crystal & symmetry & system & functional & remark & volume [Å³ per atom] & expt. \\
\hline
InRb$_{2}$S$_{4}$Sc & P$\bar{3}$m1 & - & r²SCAN & - & 25 & - \\
c-titanium(IV) sulfide & - & biaxially strained by -0.75% in the (110) plane & LDA & - & 18 & unstrained TiS2 (C2/m): volume = 39.12 Å³/atom (diffraction) \\
BMg$_{2}$ & P$\bar{3}$m1 & - & HSE06 & - & 16 & - \\
MnRh & Pmma & - & HSE06 & not the ground state; doubtful & 12 & MnRh (Pm-3m): volume = 14.10 Å³/atom (diffraction) \\
PtTa & P4/nmm & - & PBEsol & - & 16 & - \\
ordered InAs$_{0.25}$Sb$_{0.75}$ & Pmm2 & - & vdW-DF2 & - & 38 & - \\
CoPd5 & P-62m & - & SCAN+rVV10 & - & 14 & - \\
Rb2KTlBr4 & P2/m, monoclinic & - & LDA & - & 35 & - \\